First-principles data

tetragonal MgSc<sub>2</sub>ZrN<sub>4</sub> [#121] by r2SCAN+D3(BJ)-ATM -> mean atomic volume 14.3 A^3/atom
rhombohedral nickel stannate (NiSnO<sub>3</sub>) [#148] by DFT (r2SCAN) -> mean atomic volume 11.1 A^3/atom
cubic tetracobalt nitride (Co<sub>4</sub>N) [#221], biaxial ε<sub>∥</sub> = -1.5%, (111) plane by AM05 -> mean atomic volume 9.7 A^3/atom
trigonal CsAlBiH [#156] by r2SCAN+D3(BJ) -> mean atomic volume 29.8 A^3/atom
defect chalcopyrite cadmium thioaluminate [#82] by vdW-DF3-opt2 -> mean atomic volume 22.4 A^3/atom; vs lab value: volume 22.82 Å³/atom (diffraction)
vacancy-ordered double perovskite Cs<sub>2</sub>RuBr<sub>6</sub> by DFT (r2SCAN) -> mean atomic volume 34.5 A^3/atom
hexagonal magnesium nitride (Mg<sub>3</sub>N<sub>2</sub>) [#194], biaxial ε<sub>∥</sub> = -1.5%, (0001) plane by DFT (r2SCAN) -> mean atomic volume 12.2 A^3/atom
LuCoH6 [R-3m], +2.25% biaxial strain in the (0001) plane by PET-OMAD-S+D3(BJ) (machine-learned potential) -> mean atomic volume 6.9 A^3/atom
CuAlTe2 [Pm], at 0.5 GPa by r2SCAN+D3(BJ)-ATM+SOC -> mean atomic volume 25.9 A^3/atom
BaSrCa2S4 [Cmmm] by vdW-DF2 -> mean atomic volume 28.4 A^3/atom
rhombohedral zirconium diselenide (ZrSe<sub>2</sub>) [#166], biaxial ε<sub>∥</sub> = -1.5%, (0001) plane by HSE06+D3 -> mean atomic volume 26.1 A^3/atom
Ni3ZnAl2 [P4/mmm] by DFT (PBEsol) -> mean atomic volume 11.6 A^3/atom
orthorhombic ZrV<sub>3</sub>C<sub>4</sub> [#47] by hybrid DFT (HSE06) -> mean atomic volume 9.7 A^3/atom
tetragonal Rh<sub>3</sub>Si [#140] by DFT (PBEsol) -> mean atomic volume 13.2 A^3/atom
tetragonal ScMnPt<sub>2</sub> [#139] by SevenNet-l3i5 (machine-learned potential) -> mean atomic volume 16.1 A^3/atom
tetragonal ordered Sc<sub>0.5</sub>In<sub>0.5</sub>N [#115], -1.5% [001] uniaxial strain by SevenNet-l3i5 (machine-learned potential) -> mean atomic volume 15.2 A^3/atom